In2 Rh1(311) slab (Fm3̄m), 11.4 Å film / HSE06 / computed band gap: 0.00 eV
Ta4Ru (I4/m), (100) surface, 3.6 Å film / r²SCAN+D3(BJ) / computed band gap: 0.00 eV
Ge1 La1 Mn2 Si1 (I4mm) / HSE06 / computed band gap: 0.00 eV
BaPdMnGa (Cm) / HSE06 / computed band gap: 0.00 eV
Fe2Pd8Ag (C2/m), (100) surface, 13.2 Å film / HSE12 / computed band gap: 0.00 eV
Cl3 Rb1 Sn1(100) slab (P2₁/m), 11.0 Å film / PBEsol+D3 / computed band gap: 3.39 eV
Be1 Hg3 S2 Te2 (Cm) / GGA-PBEsol / computed band gap: 0.00 eV
La2 Pd6 Zn1(101̄1) slab (P3̄m1), 7.6 Å film / r²SCAN+SOC / computed band gap: 0.00 eV
Ag1 Mg3 Sr4(110) slab (P4/mmm), 11.4 Å film / HSE06 / computed band gap: 0.00 eV
Al3 Cu1 Ga2 Y3 (P6̄2m) / vdW-DF2 / computed band gap: 0.00 eV
ullmannite-type IrBiSe(001) slab, 12.6 Å film / HSE12s+SOC / computed band gap: 0.56 eV
Co2 Fe3 Mn1(010) slab (Cmmm), 17.9 Å film / LDA / computed band gap: 0.00 eV
Ag2 Ca2 Ge2 La1, (11-20) film, about 11 Å thick (on the ordered crystal's own axes), with Li for the outermost Ag / HSEsol / computed band gap: 0.00 eV
SrSbS2I (P21/m), (110) surface, 12.6 Å film / SOGGA (remark: doubtful: the cells may differ in a second way, such as a distortion that only some of them made, so their differences needn't come from the stated change) / computed band gap: 1.88 eV
Al5 Ni1 (P4/mmm) / HSE06 / computed band gap: 0.00 eV
W2Sn2TeS7 (P1) / HSEsol / computed band gap: 0.00 eV
Al1 Co2 Cu2(101) slab (I4/mmm), 8.2 Å film / HSE06 / computed band gap: 0.00 eV
Ba2MnB2O6 (C2/m) / HISS (remark: not the ground state) / computed band gap: 5.51 eV
Ti2Co (I4/mcm), (100) surface, 8.7 Å film / r²SCAN / computed band gap: 0.00 eV; vs experimental value: bulk Ti2Co (Fd-3m): band gap = 0 eV (a metal, no gap)
La2 S2 Sc1 Te2(100) slab (I4/mmm), 7.2 Å film / HSE06 / computed band gap: 0.00 eV
Co1 Ni5 (Cmmm) / HSEsol / computed band gap: 0.00 eV
Bi4 U1 Y3 (Pm3̄m) / HSE06 / computed band gap: 0.00 eV
WB2 (R-3m), (10-11) surface, 12.3 Å film / HSE06 / computed band gap: 0.00 eV; vs experimental value: bulk WB2 (P63/mmc): band gap = 0 eV (metallic, no gap)
MgCd2Zn2S5 (Cm), (010) surface, 3.9 Å film / HISS+SOC / computed band gap: 4.11 eV